Crystal & Space group & Case & Method & Remark & Top optical phonon [cm⁻¹] & measured \\
\hline
Ba2VO4 & I4/mmm & - & HSE06 hybrid DFT & without LO-TO splitting & 587 & - \\
SrInGeH & P3m1 & - & DFT (PBEsol) & without LO-TO splitting & 1036 & - \\
A15 IrV$_{3}$ & - & -3% uniaxial strain along [001] & r2SCAN meta-GGA & without LO-TO splitting & 363 & - \\
CrNb$_{6}$ & C2/m, no. 12 & - & DFT (PBEsol) & without LO-TO splitting & 235 & - \\
PtCoO2 & R-3m & +1.2% biaxial strain in the (0001) plane & r2SCAN meta-GGA & without LO-TO splitting & 728 & unstrained PtCoO2 (delafossite, R-3m): highest zone-centre phonon = 728 cm⁻¹ (A1g, highest of Raman-active modes only, Raman scattering) \\
In$_{3}$Ni$_{3}$Pd$_{2}$ & P$\bar{6}$2m, no. 189 & - & DFT (PBEsol) & without LO-TO splitting & 248 & - \\
GaLi$_{3}$ & Fm$\bar{3}$m, no. 225 & at 3 GPa & AM05 & without LO-TO splitting & 446 & - \\
3R-NbSe$_{2}$ & R3m, no. 160 & -1.5% uniaxial strain along [11-20], other dimensions held & GFN1-xTB (tight binding) & doubtful: it relaxed to a cell whose proportions differ from the given one's by over 8%; without LO-TO splitting & 275 & - \\
Ru$_{3}$HfB & Pm$\bar{3}$m, no. 221 & - & AM05 & without LO-TO splitting & 675 & - \\
Nb$_{2}$Ta$_{2}$CN & P3m1, no. 156 & +2% biaxial strain in the (0001) plane, other dimensions held & DFT (PBEsol) & without LO-TO splitting & 620 & - \\
Y2NiAg & Amm2 & +2.25% shear strain between [001] and [100] & r2SCAN meta-GGA & without LO-TO splitting & 185 & - \\
SiH3Br & Cmc21 & at 3 GPa & rVV10 & without LO-TO splitting & 2281 & - \\
chalcopyrite CdGeAs$_{2}$ & I$\bar{4}$2d, no. 122 & +3% uniaxial strain along [110], other dimensions held & DFT (PBEsol) & without LO-TO splitting & 251 & CdGeAs2 (I-42d): highest zone-centre phonon = 274 cm⁻¹ (at room temperature, by Raman scattering, on a slice of an ingot) \\
ordered Ca$_{2}$AuAs$_{0.5}$P$_{0.5}$ & P2/m, no. 10 & - & PET-MAD-S 1.6+D3(BJ) (machine-learned potential) & without LO-TO splitting & 269 & - \\
GaAuTi & F$\bar{4}$3m, no. 216 & - & MACE-MPA-0 (machine-learned potential) & without LO-TO splitting & 174 & - \\
HfK$_{2}$Cl$_{2}$I$_{4}$ & C2/m, no. 12 & +2.4% uniaxial strain along [001] & r2SCAN meta-GGA & without LO-TO splitting & 296 & - \\